Computed values

tetragonal TiNbC$_{2}$ (space group P4/mmm, no. 123); rVV10; computed band gap E$_{g}$ 0.00 eV
wurtzite cadmium selenide; PBE+D3(BJ); volume 29.2 Å3/atom; vs measured: volume = 28.05 Å³/atom (diffraction)
monoclinic CaLa$_{5}$ (space group C2/m, no. 12), (010) surface plane, slab thickness = 5.6 Å; PBE; average nearest-neighbor distance 3.581 Å; separation of the film's two opposite outermost atomic planes 3.952 Å; shortest interatomic distance 3.440 Å
SnGeTe2 (space group Cm); B3LYP; computed band gap E$_{g}$ 1.32 eV
orthorhombic NbW (space group Cmme, no. 67), (010) surface plane, slab thickness = 4.6 Å; LDA (remark: doubtful: it includes the strain energy of another functional's geometry); surface energy γ 3.03 J/m2
trigonal Cu$_{2}$InGaO$_{4}$ (space group P$\bar{3}$m1, no. 164), V$_\text{In}^{×}$, 32-atom host supercell; PW91; computed width of the largest electronic gap close to E$_{F}$ 0.263 eV; computed ε(lowest unoccupied) − ε(highest occupied) 0.000 eV
Au, (111) film, about 9 Å thick, with In for the outermost Au; r²SCAN; workfunction 4.19 eV
Sc$_{2}$Pt$_{3}$Si$_{2}$, thin (010)-oriented layer, thickness: approx. 9 Å; PBEsol; unit-cell parameter a 4.028 Å; unit-cell edge length b 6.339 Å; average nearest-neighbor distance 2.529 Å; separation of the outermost nuclei along the surface normal 7.149 Å
tetragonal ordered PbS$_{0.5}$Se$_{0.5}$ (space group P4/nmm, no. 129); r²SCAN; unit-cell parameter a 4.298 Å; c-axis length 12.18 Å; density ρ 7.758 g/cm³; average nearest-neighbor distance 2.992 Å; shortest interatomic distance 2.961 Å
rock-salt magnesium oxide, (001) surface plane, slab thickness = 8.4 Å; PBEsol; average nearest-neighbor distance 2.099 Å; separation of the film's two opposite outermost atomic planes 6.375 Å; shortest interatomic distance 2.090 Å
orthorhombic TiGeO$_{4}$ (space group Cmmm, no. 65), (010) surface plane, slab thickness = 6.5 Å; MACE-MPA-0 (machine-learned potential); surface energy γ 0.58 J/m2
monoclinic In$_{2}$Ga$_{2}$BAlAs$_{6}$ (space group Cm, no. 8); PET-MAD-S 1.6 (machine-learned potential); volume 22.8 Å3/atom